Q: What does DFT-HSE06 give for SrAlBO4 (Cc)?
A: The computed least direct gap is 6.15 eV and the density is 3.83 g/cm³.

Q: What does r2SCAN+rVV10 give for monoclinic Tl2PdI4Br2 (Pc, monoclinic) (gap: HSE06, wavelength: 589, thickness: 500)?
A: The computed Kane energy of the transition across the least direct gap is 0.40 eV.

Q: What does r2SCAN+rVV10 give for monoclinic PaUO4Cl2 (Cm, monoclinic)?
A: The net moment is 0.0 μB per atom.

Task: estimate the DFT-r2SCAN result for Cu2SiS3 (Imm2).
Answer: shear modulus 38 GPa and Young's modulus 101 GPa

Task: estimate the DFT-r2SCAN result for ZrW2Si6 (I4/mmm) (no spin).
Answer: energy of formation -0.3 eV per atom

Task: estimate the DFT-r2SCAN result for tetragonal magnesium iron rhodium boride (Mg2FeRh5B2) (P4/mbm, tetragonal) (remark: the magnetic order is undecided).
Answer: largest atomic moment 3.40 μB, magnetisation 0.00 T, size of the spin polarisation at Fermi level 0.0 % and lead of parallel spins over the best other order -3 meV per magnetic atom

Q: What does DFT-PBE give for cubic EuMg intermetallic (Pm-3m, cubic)?
A: The volume is 32 Å³ per atom.

Task: estimate the DFT-r2SCAN result for orthorhombic gadolinium cobalt ruthenium boride (GdCo2RuB2) (Cmmm, orthorhombic).
Answer: largest atomic moment 7.13 μB, magnetisation 0.93 T, size of the spin polarisation at Fermi level 33 % and lead of parallel spins over the best other order -18 meV per magnetic atom

Task: estimate the DFT-HSE06 result for triclinic gold tin fluoride (Au2SnF8) (P-1, triclinic).
Answer: computed band gap 3.1 eV

Task: estimate the r2SCANh result for monoclinic potassium vanadium oxide (KV3O5) (P21, monoclinic).
Answer: band gap by r2SCANh 1.92 eV and excess of the least direct gap over the band gap by r2SCANh 0.13 eV

Task: estimate the DFT-r2SCAN result for cubic molybdenum phosphide (Mo3P) (Pm-3n, cubic).
Answer: density 9.28 g/cm³, cohesive energy 5.23 eV/atom and states at Fermi level 0.54 per eV per atom
As measured, Mo3P (α-V3S type, I-42m) has a density of 9.07 g/cm³ (298 K).

Task: estimate the DFT-r2SCAN result for trigonal beryllium aluminum boride (BeAlB) (P-3m1, trigonal).
Answer: volume 10 Å³ per atom

Task: estimate the DFT-r2SCAN result for orthorhombic ordered Ba2.5Sr0.5O5C (Pmc21, orthorhombic).
Answer: density 5.65 g/cm³, energy above competing phases 69 meV/atom and cohesive energy 5.63 eV/atom

Q: What does r2SCAN linear response, Monte Carlo give for tetragonal palladium fluoride (PdF2) (I41/amd, tetragonal)?
A: The Néel temperature by linear response is 242 K.
Measurements on PdF2 (Pa-3) find a Néel temperature of 180 K (roughly, on a precipitate).

Q: What does r2SCAN+U give for tetragonal sodium strontium iron oxide (NaSrFe2O6) (P4/mmm, tetragonal)?
A: The net moment is 0.8 μB per atom.

Task: estimate the a test of r2SCAN+rVV10's magnetic order (no splitting calculated) result for tetragonal cadmium manganese selenide (Cd4MnSe5) (I-4, tetragonal).
Answer: mean altermagnetic splitting in HSE06 0.000 eV

Task: estimate the DFT-r2SCAN result for orthorhombic CoGaS2Cl (C222, orthorhombic).
Answer: volume 22 Å³ per atom

Q: What does r2SCAN+rVV10 give for hexagonal thallium titanium telluride (Tl3TiTe5) (P63/mcm, hexagonal)?
A: The energy of formation is -0.4 eV per atom.

Q: What does DFT-PBE give for TiCrP (P-62m)?
A: The computed band gap is 0.0 eV.

Task: estimate the DFT-r2SCAN result for cubic TiPtBe2 intermetallic (Fm-3m, cubic).
Answer: volume 12 Å³ per atom

Q: What does r2SCAN+U give for Na2NiAlF7 (Imma)?
A: The net moment is 0.0 μB per atom.
When it is measured, the saturation moment per atom is 0.0136 μB (spontaneous moment, extrapolated to 0 K, magnetisation).

Q: What does r2SCAN+U give for AgMn(SO4)2 (C2/m)?
A: The volume is 13 Å³ per atom.

Q: What does DFT-r2SCAN give for rhombohedral Co5Pt intermetallic (R32, rhombohedral)?
A: The density is 11.68 g/cm³, the energy above competing phases is 51 meV/atom, the cohesive energy is 4.91 eV/atom and the states at Fermi level is 0.68 per eV per atom.

Q: What does DFT-r2SCAN give for rhombohedral TaON (R-3m, rhombohedral)?
A: The volume is 10 Å³ per atom.
In the lab, TaON (P21/c) shows a volume of 10.66 Å³/atom (diffraction).

Task: estimate the DFT-r2SCAN result for Eu2BrClF2 (Pmma).
Answer: computed band gap 1.2 eV

Q: What does DFT-HSE06 give for Rb2MgPdF6 (I4/mmm)?
A: The computed least direct gap is 3.54 eV.

Q: What does r2SCAN+rVV10 give for monoclinic lutetium cadmium sulfide (Lu2Cd3S6) (C2/m, monoclinic)?
A: The shear modulus is 32 GPa and the Young's modulus is 81 GPa.

Q: What does a learned potential, on a structure that the potential relaxed and DFT didn't give for KFeCl4 (R3)?
A: The volume by a learned potential, on a structure that it relaxed and DFT didn't is 24.56 Å³ per atom, the formation energy by a learned potential, on a structure that it relaxed and DFT didn't is -1.447 eV per atom and the energy above rivals by a learned potential, on a structure that it relaxed and DFT didn't is 82 meV per atom.
Experimentally, KFeCl4 (P21) has a volume of 29.37 Å³/atom (293 K, diffraction).

Task: estimate the DFT-r2SCAN result for hexagonal iridium platinum boride (Ir2Pt2B) (P63/mmc, hexagonal).
Answer: volume 13 Å³ per atom

Task: estimate the DFT-HSE06 result for tetragonal ordered Hg0.5Cd0.5B2O4 (P-4, tetragonal).
Answer: computed least direct gap 4.86 eV

Q: What does DFT-PBE give for triclinic Mg2(PO4)(OH) (P-1, triclinic)?
A: The energy of formation is -2.4 eV per atom.

Q: What does G0W0@HSE06 give for monoclinic ordered Cs0.25Rb0.5K0.25S (C2, monoclinic)?
A: The least direct gap by G0W0 from HSE06 is 4.64 eV and the excess of the least direct gap over the band gap by G0W0 from HSE06 is 0.09 eV.